Computed values

r2SCAN predicts that Zr$_2$NbC$_2$ (space group C2/m) has an equilibrium crystal shape (ECS) elongation of 1.08, a flatness of the Wulff polyhedron of 1.06, an area fraction of the dominant facet family in the Wulff shape of 27 %, a surface energy weighted by Wulff facet area fractions of 2.06 J m⁻², a ΔE$_f$ (5 nm particle) of -0.493 eV/atom and a sphericity (Wulff construction) of 0.88.
r²SCAN+rVV10 predicts that the LiSc$_2$O$_3$(1 0 5) surface (space group Immm) has a work function of 2.2 eV.
RPBE predicts that NbMoB (space group Cmcm) has an O adsorption energy (RPBE) of -1.73 eV.
learned potential, on a structure that it relaxed and DFT didn't predicts that the Fe$_2$Al$_3$Si(1 1 1) surface (space group Fd$\bar{3}$m) (slab: large) has an E$_{ads}$(H) from an ML potential on its own relaxed geometry without DFT relaxation of -0.78 eV, an E$_{ads}$(N) from an ML potential on its own relaxed geometry without DFT relaxation of -2.27 eV and a ΔE_H* − ΔE_N* (ML potential, geometry relaxed by the same potential and not by DFT) of 1.49 eV.
HSE06 predicts that CuTaO$_3$ (space group C2/m) has a theoretical energy gap of 2.9 eV. Measurements on CuTaO3 (R-3c) find a band gap of 2.23 eV (powder, diffuse reflectance).
r2SCAN predicts that the MAB phase Mn$_2$AlB$_2$(0 4 1) surface has a surface energy of 1.9 J m⁻².
r²SCAN+rVV10 gives the (110) surface of CsBiSiS4 (space group P21/c) (remark: perhaps lowered by a distortion) a surface energy of 0.3 J m⁻².
r2SCAN gives TiWB$_2$ (space group Amm2) a shear elastic modulus of 240 GPa and an elastic modulus (E) of 565 GPa.
r²SCANh predicts that Ba16ZrSn7O32 (space group C2/m) has an E$_{form}$ of -2.7 eV/atom.
r²SCAN+rVV10 predicts that YCoZn$_{11}$ (space group C2/m) has an E$_{form}$ of -0.2 eV/atom.
r2SCAN gives CaNi2Ge2 (space group I4/mmm) a cell volume per atom of 16 Å3/atom.
PET-MAD gives the (01-18) surface of MnNi4Ga3 (space group R-3m) a machine learning force field (MLFF) energy of nondissociative H$_2$ adsorption at MLFF-relaxed geometries of -0.90 eV.
r2SCAN predicts that the PtSi$_{15}$B$_8$P$_8$(2 2 $\bar{3}$) surface (space group C2) has a surface energy of 1.5 J m⁻².
r2SCAN predicts that BaSrRuO4 (space group I4mm) has an E$_{form}$ of -2.3 eV/atom.
PBEsol gives Nb8Ni2PdSb4 (space group I-42m) a cell volume per atom of 18 Å3/atom.
r²SCAN+rVV10 predicts that Sn$_4$SbSe$_7$ (space group Cm) has a crystallographic density D$_x$ of 5.90 g/cm^3, an energy above the convex hull of competing phases of 39 meV per atom, an E$_{coh}$ of 3.35 eV/atom and a N(E$_F$) of 0.29 per eV per atom.
HSE06 gives BaZnOSe (space group Cmcm) a theoretical smallest direct band-gap energy E$_g$,dir of 3.01 eV.
r2SCAN gives Sc$_5$AsSe$_4$ (space group Immm) a bulk modulus K of 88 GPa.
PBEsol predicts that BeGa$_2$S$_4$ (space group I$\bar{4}$) has a cell volume per atom of 19 Å3/atom.
PBEsol predicts that a dilute Cr solute in Ta$_4$CN (space group C2/m) has a solution energy of Cr on the Ta site of 0.78 eV, a heat of solution of chromium on the tantalum sublattice at the solubility limit of 0.78 eV and a change in supercell volume on replacing one tantalum atom with chromium of -4.4 Å^3.
r2SCAN gives a Vac$_{N}^{0}$ center in MgZr$_4$N$_5$ (space group I4/m) (N-rich) an E$_{form}$ of 4.1 eV.
r2SCAN predicts that Cu$_2$ZnSiS$_4$ (space group Pc) has an ε$_∞$ (r2SCAN) of 6.73.
r2SCAN predicts that alpha-BiAsO$_4$ has a crystallographic density D$_x$ of 7.14 g/cm^3, an energy above the convex hull of competing phases of -135 meV per atom and an E$_{coh}$ of 4.14 eV/atom. In experiments on it, the density is 7.14 g/cm³ (monoclinic, 298 K).
r²SCAN, against HSE06's band edges gives interstitial Cl in Cu2HgSnS4 (space group I-42m) a donor ionization energy of 0.13 eV, a defect acceptor level above the valence band edge of 0.55 eV and a distance of the deepest charge transition level from the closer band edge of 0.13 eV.
r2SCAN gives Rb$_2$LiVO$_4$ (space group Cmc2$_1$) a total magnetic moment per atom of 0.0 μ_B/atom.
r2SCAN gives Ba$_2$CuZn (space group P6$_3$/mmc) a shear elastic modulus of 4 GPa and an elastic modulus (E) of 10 GPa.
r2SCAN predicts that orthorhombic MnP has a cell volume per atom of 12 Å3/atom. Experimentally, it has a volume of 12.34 Å³/atom (diffraction).
r2SCAN gives Cu$_4$TeSe$_5$ (space group Pmmn) a cell volume per atom of 21 Å3/atom.
G₀W₀@r²SCAN gives NaMgAs (space group P4/nmm) (start: r²SCAN) a lowest direct E$_g$^QP (G0W0 from r2SCAN) of 2.33 eV and a minimum direct gap minus fundamental gap from G0W0 on top of r2SCAN of 0.00 eV.
r²SCAN+rVV10 gives CuAlGeS$_4$ (space group I$\bar{4}$) a bulk modulus K of 54 GPa.
r2SCAN gives a Vac$_{Mg}^{0}$ center in Mg$_2$IrGa (space group P6$_3$/mmc) (Mg-rich) an E$_{form}$ of 1.2 eV.
r2SCAN gives La$_2$Ti$_2$O$_7$ (space group Cmc2$_1$) a crystallographic density D$_x$ of 5.78 g/cm^3, an energy above the convex hull of competing phases of 7 meV per atom and an E$_{coh}$ of 7.00 eV/atom. When La2Ti2O7 (P21) is measured, the density is 5.6 g/cm³.